Simulation summary

According to r²SCAN+SOC, tetragonal ordered Cd0.4Zn0.6Te [I-4m2] has a mean atomic volume of 31.2 A^3/atom. According to r²SCAN+D3(BJ)-ATM, trigonal Hg2MgS6Zn3 [P3m1] has a mean atomic volume of 21.8 A^3/atom. According to DFT-PBEsol, wurtzite InN has a unit-cell edge length a of 3.539 Å, a unit-cell parameter c of 5.716 Å, a crystallographic density D_x of 6.901 g/cm^3, an average distance from each atom to its closest neighbor of 2.157 Å, a shortest N–neighbor distance in the first coordination shell of 2.157 Å and a largest N–ligand distance in the first coordination shell of 2.166 Å. Experimentally, it has a = 3.533, c = 5.693 Å (hexagonal) and a density of 6.88 g/cm³. According to PET-OMAD-S (machine-learned potential), RuCuTi2 [Fm-3m] (remark: without LO-TO splitting) has a highest phonon wavenumber at q = 0 (without LO–TO splitting) of 235 cm⁻¹. According to DFT-PBEsol, Hf6Mo2WPd3 [Cmmm] (remark: doubtful: it relaxed to a cell whose proportions differ from the given one's by over 8%) has a bulk modulus of 171 GPa. At the MACE-MPA-0 (machine-learned potential) level, orthorhombic As2B3InSb2 [Amm2] (-1.5% biaxial strain in the (001) plane) (remark: without LO-TO splitting) shows a highest phonon wavenumber at q = 0 (without LO–TO splitting) of 464 cm⁻¹. At the DFT-PBEsol level, rhombohedral S2TeZn3 [R3m] shows a calculated bandgap of 0.30 eV. According to DFT-r2SCAN, Sc2TiSnO7 [Cm] (remark: without LO-TO splitting) has a highest phonon wavenumber at q = 0 (without LO–TO splitting) of 942 cm⁻¹. According to DFT-r2SCAN, monoclinic BeCdSe2 [C2] has a mean atomic volume of 22.5 A^3/atom. According to DFT-PBEsol, rhombohedral K3Rb3S2Se3Te [R3] (-1.5% uniaxial strain along [1-100]) has a mean atomic volume of 35.4 A^3/atom. According to SevenNet-l3i5 (machine-learned potential), cubic CdF6He2Ti [Fm-3m] (remark: without LO-TO splitting) has a highest phonon wavenumber at q = 0 (without LO–TO splitting) of 630 cm⁻¹. According to DFT-HSE06, scheelite-type LuO4V (at 5 GPa) (remark: without LO-TO splitting) has a highest phonon wavenumber at q = 0 (without LO–TO splitting) of 890 cm⁻¹. Measurements on LuO4V (I41/a) at ambient pressure find a highest zone-centre phonon of 830 cm⁻¹ (Raman). According to DFT-HSE06, orthorhombic CdHg2Te4Zn [Amm2] has a calculated bandgap of 0.73 eV. At the PET-OMat-S (machine-learned potential) level, monoclinic Al2InNSb2 [Cm] (remark: without LO-TO splitting) shows a highest phonon wavenumber at q = 0 (without LO–TO splitting) of 786 cm⁻¹. At the MACE-MPA-0 (machine-learned potential) level, hexagonal As2BTi6 [P-62m] shows a mean atomic volume of 14.9 A^3/atom. According to DFT-r2SCAN, cubic BaRbSb [F-43m] has a mean atomic volume of 49.5 A^3/atom. At the DFT-r2SCAN level, CaZn2La [Fm-3m] shows an E_f of -0.32 eV/atom. According to DD-r²SCANH, trigonal H2Mg2O3 [P-3m1] has a calculated direct gap E_g,dir of 8.097 eV. At the DFT-r2SCAN level, orthorhombic LuO3 [Cmcm] (-1% biaxial strain in the (001) plane) (remark: without LO-TO splitting) shows a highest phonon wavenumber at q = 0 (without LO–TO splitting) of 1193 cm⁻¹. According to DFT-PBEsol, NaLaVO4 [P4/nmm] (remark: not the ground state) has a density of electronic states g(E) within roughly 0.4 eV on either side of the Fermi level of 0.473 states/eV per atom, a spin polarization near the Fermi level of 64.04 %, a shear modulus (VRH average) of 49.17 GPa, a Hill Young's modulus E_H of 130.1 GPa, a C11 of 197.6 GPa and a C12 of 90.19 GPa. According to DFT-r2SCAN, orthorhombic BaS4Sc4Se4Sr [C222] has an E_f of -2.04 eV/atom. At the DFT-r2SCAN level, InGa [Fd-3m] (remark: doubtful) shows a mean Fermi velocity ⟨v_F⟩ of 9.978 10⁵ m/s. According to DFT-PBEsol, rhombohedral InO3Sb [R3m] (at 6 GPa) has a mean atomic volume of 14.6 A^3/atom. At the SevenNet-0 (machine-learned potential) level, monoclinic Ba5SSeTe3 [Cm] shows a bulk modulus of 34 GPa.